- Ru2Al3 [I4/mmm]: PET-MAD-S 1.6 (machine-learned potential) min. optical phonon freq. at Γ (imag. as negative) 152.9 cm^-1
- BiGaS3 [P21/m, #11]: PET-OMAD-S (machine-learned potential) min. optical phonon freq. at Γ (imag. as negative) 30.76 cm^-1
- TaMoCo6 [P-6m2, #187]: LDA (VWN) D(E) averaged from about 0.2 eV below to about 0.2 eV above E_F 1.024 states/eV per atom
- Ga5NP3As [Imm2, #44]: PET-OMAD-S (machine-learned potential) VRH shear modulus G 48.70 GPa, polycrystalline Young's modulus (Hill) 123.2 GPa, ν_H 0.265, empirically estimated Vickers hardness 7.353 GPa, polycrystalline P-wave velocity 5.656 km/s, S-wave velocity of the polycrystalline material 3.198 km/s
- CsRb3Te2 [P-4m2, #115]: r2SCAN calculated density 3.284 g cm⁻³, average nearest-neighbor distance 3.742 angstrom, cell length a 6.131 angstrom, cell length c 8.669 angstrom, average distance from the Te site to its 8 nearest neighbors 3.755 angstrom
- Cs2V2TeSSe4 [P1]: LDA mean atomic volume 28.7 Å³ per atom
- Rb2In2PbSn [P4mm, #99], +3.6% shear, axes [001] and [110]: MACE-MPA-0 (machine-learned potential) (remark: without LO-TO splitting) top zone-centre optical mode 109 cm^-1
- Zr2SnS5Se [P3m1, #156], at a pressure of 1 GPa: r2SCAN+D3(BJ) min. optical phonon freq. at Γ (imag. as negative) 27.58 cm^-1
- HfV3C4 [Pm-3m]: PET-MAD-S 1.6 (machine-learned potential) formation energy from the elements -0.60 eV/atom
- ZrMoSi [Pnma, #62]: PET-OMAD-S (machine-learned potential) VRH shear modulus G 106.5 GPa, polycrystalline Young's modulus (Hill) 264.3 GPa, ν_H 0.241, polycrystalline P-wave velocity 6.574 km/s, S-wave velocity of the polycrystalline material 3.840 km/s, Θ_D (elastic) 498.0 K
- D022 TaNi3 [I4/mmm, #139], (100) plane strained biaxially by -1.2%: r2SCAN cell length c 7.325 angstrom, calculated density 12.47 g cm⁻³, average nearest-neighbor distance 2.548 angstrom, shortest center-to-vertex distance in the Ni coordination polyhedron 2.548 angstrom, longest Ni bond length in the first coordination shell 2.587 angstrom, strain perpendicular to the (100) plane 1.417 % [lab value: unstrained TaNi3 (I4/mmm): a = 3.627, c = 7.455 Å (diffraction)]
- Mn3Rh [Pm-3m, #221], under biaxial strain of +2.25% in the (001) plane, other dimensions fixed: PBEsol (remark: doubtful) magnetization M 0.35 μB per atom
- La2YSnN [P4/mmm, #123]: PET-OMAD-S (machine-learned potential) (remark: without LO-TO splitting) top zone-centre optical mode 306 cm^-1
- GaScIn2N4 [Cm, #8], (100) plane strained biaxially by -1%: MACE-MPA-0 (machine-learned potential) (remark: without LO-TO splitting) top zone-centre optical mode 560 cm^-1
- TaPt [P4/nmm, #129]: HSE06 C13 191.8 GPa, C33 362.6 GPa, C44 143.9 GPa, ν_H 0.315
- Sc6YGaO12 [R-3]: TPSS (remark: doubtful: it includes the strain energy of another functional's geometry) formation energy from the elements -3.38 eV/atom